Calculated properties

With GGA-PBE, we obtain for a 2D slab of As2Te3 (strained +1.2% along both in-plane axes) a directionally averaged hole effective mass (harmonic mean) of 0.417 m_0, a strain energy of 1.288 meV per atom and an average in-plane stress σ_2D (+ tensile, − compressive) of 0.524 N/m.
Calculations on α-NiS (under biaxial strain of +2.4% in the (0001) plane, other dimensions fixed) with r²SCAN (remark: without LO-TO splitting) yield a highest optical phonon frequency at Γ of 275 cm^-1. Measurements on unstrained NiS (R3m) find a highest zone-centre phonon of 370 cm⁻¹ (Raman).
Calculations on HfSi2N4 (I-42d) with LAK yield a calculated band gap of 3.58 eV.
Calculations on GaScBN3 (No. 38) with rVV10 yield a directionally averaged hole effective mass (harmonic mean) of 3.214 m_0.
With GGA-PBEsol, we obtain for klockmannite CuSe (No. 194) (+2.4% strain applied along the [0001] axis) a lattice constant a of 3.956 Å, a cell parameter along the c axis of 17.62 Å, a ρ_calc of 5.946 g/cm3, a nearest-neighbor distance averaged over all atoms of 2.355 Å, a shortest bond length from Cu to its first coordination sphere of 2.284 Å and a first-shell Cu bond distance (max.) of 2.483 Å. Experiment gives unstrained CuSe (B18, P63/mmc) a = 3.976, c = 17.243 Å. Experiment gives unstrained CuSe (P63/mmc) a density of 5.99 g/cm³ (298 K).
With GGA-PBE, we obtain for a 2D slab of SnGeSe4 (strained +1.2% along both in-plane axes) a CBM depth below vacuum of 5.60 eV.
Calculations on GaGeInO4 (No. 160) with DFT-LDA yield a directionally averaged hole effective mass (harmonic mean) of 3.179 m_0.
With Tersoff (force field), we obtain for SiGe (No. 187) (-0.8% strain applied along the [11-20] axis) an average volume per atom of 21.2 Å^3/atom.
With r²SCAN, we obtain for a 2D slab of TiOCl a calculated band gap of 0.00 eV.
With GGA-PBEsol, we obtain for hcp Pb a c33 of 60.95 GPa, a c44 of 7.42 GPa and a v_L (polycrystal) of 2.315 km s⁻¹. In the lab, Pb (Fm-3m) shows a longitudinal speed of sound of 2.2 km/s (isotropic).
With GGA-PBEsol, we obtain for In2GaP2As (No. 164) a calculated band gap of 0.00 eV.
Calculations on AgSeVO5 (No. 57) ((100) plane strained biaxially by +0.75%) with MACE-MPA-0 (machine-learned potential) yield an average volume per atom of 14.5 Å^3/atom.
Calculations on Mg2TiO4 (No. 227) (at the lattice parameters of Mg2SiO4) with r²SCAN yield a total (electronic + ionic) dielectric constant of 8.0. When unstrained Mg2TiO4 (spinel, Fd-3m) is measured, the static permittivity is 14 (293 K, at 1 MHz).
Calculations on Y3Ga2Al3N8 (Pm) with r²SCAN yield a ρ_calc of 4.713 g/cm3, a nearest-neighbor distance averaged over all atoms of 1.962 Å, a lattice constant a of 6.067 Å, a unit-cell edge length b of 3.360 Å, a cell parameter along the c axis of 10.36 Å and a β angle of the conventional unit cell of 90.57 °.
Calculations on LaY3Al8 (No. 12) with GGA-PBE yield an average volume per atom of 20.9 Å^3/atom.
With r²SCAN, we obtain for PtNiSi2 (No. 26) (pressurized to 10 GPa) a lowest zone-center optical phonon frequency (negative if imaginary) of 86.55 cm^-1.
With PET-OMat-S+D3(BJ) (machine-learned potential), we obtain for Hf2IrAgSn2 (No. 160) (-1.6% strain applied along the [1-100] axis) a strain energy of 2.532 meV per atom and a uniaxial stress (tension positive) of -2.372 GPa.
With optB88-vdW, we obtain for Zn3S2Se (No. 156) ((0001) plane strained biaxially by +1.5%) a directionally averaged hole effective mass (harmonic mean) of 0.385 m_0, a strain energy of 3.673 meV per atom and a mean biaxial stress (tension positive) of 1.920 GPa.
With MACE-MPA-0 (machine-learned potential), we obtain for Co3NiCu4 (No. 5) (remark: without LO-TO splitting) a highest optical phonon frequency at Γ of 248 cm^-1.
With PBE0, we obtain for Pb3GeSe4 (No. 221) (at the lattice parameters of Ba3GeSe4) a calculated band gap of 1.59 eV.
With GGA-PBE, we obtain for Ag4CTe6O (No. 189) a calculated band gap of 0.00 eV.
Calculations on ZrSiC2 (No. 186) with GGA-PBE yield a lattice constant a of 3.377 Å, a cell parameter along the c axis of 10.94 Å, a ρ_calc of 4.407 g/cm3 and a nearest-neighbor distance averaged over all atoms of 1.963 Å.
With GGA-PBEsol, we obtain for Th2Zn (I4/mcm) an electronic density of states near the Fermi level (within about 0.2 eV) of 1.115 states/eV per atom, a shear modulus (VRH average) of 33.29 GPa, a Young's modulus (Voigt–Reuss–Hill average) of 87.10 GPa, a c11 of 109.4 GPa, a c12 of 56.85 GPa and a c13 of 60.35 GPa.
Calculations on PbZnSeTe (R3m) with revPBE (remark: doubtful: it relaxed to a cell whose proportions differ from the given one's by over 8%) yield a ΔE_f of -0.36 eV atom⁻¹.
With r²SCAN, we obtain for anti-Ruddlesden–Popper Ca4Bi2O a lowest zone-center optical phonon frequency (negative if imaginary) of 57.23 cm^-1.
With GGA-PBEsol, we obtain for Ti2Ru4RhAl3 (No. 99) ((110) plane strained biaxially by -1.5%) a lattice constant a of 3.011 Å, a cell parameter along the c axis of 14.70 Å, a ρ_calc of 8.521 g/cm3, a nearest-neighbor distance averaged over all atoms of 2.547 Å, a shortest bond length from Rh to its first coordination sphere of 2.587 Å and a first-shell Rh bond distance (max.) of 3.011 Å.
Calculations on SnNiPF (No. 123) with TPSS yield a calculated band gap of 0.00 eV.
With GW (G0W0 from LDA), we obtain for fluorite-type SrCl2 a calculated band gap of 7.71 eV. In experiments on it, the band gap is 7.5 eV (Cl K and L2).
With PET-MAD-S 1.6 (machine-learned potential), we obtain for PbHgS2 (R-3m) an average volume per atom of 23.8 Å^3/atom.
Calculations on MnFe2Pt9 (P4/mmm) with PET-OMat-S (machine-learned potential) (remark: without LO-TO splitting) yield a highest optical phonon frequency at Γ of 197 cm^-1.
Calculations on K8SeO3 (No. 221) with PBE+D3(BJ) (remark: without LO-TO splitting) yield a highest optical phonon frequency at Γ of 243 cm^-1.
Calculations on La4Y2O9 (C2/m) with PET-OMAD-S (machine-learned potential) (remark: doubtful: it relaxed to a cell whose proportions differ from the given one's by over 8%) yield an average volume per atom of 15.3 Å^3/atom.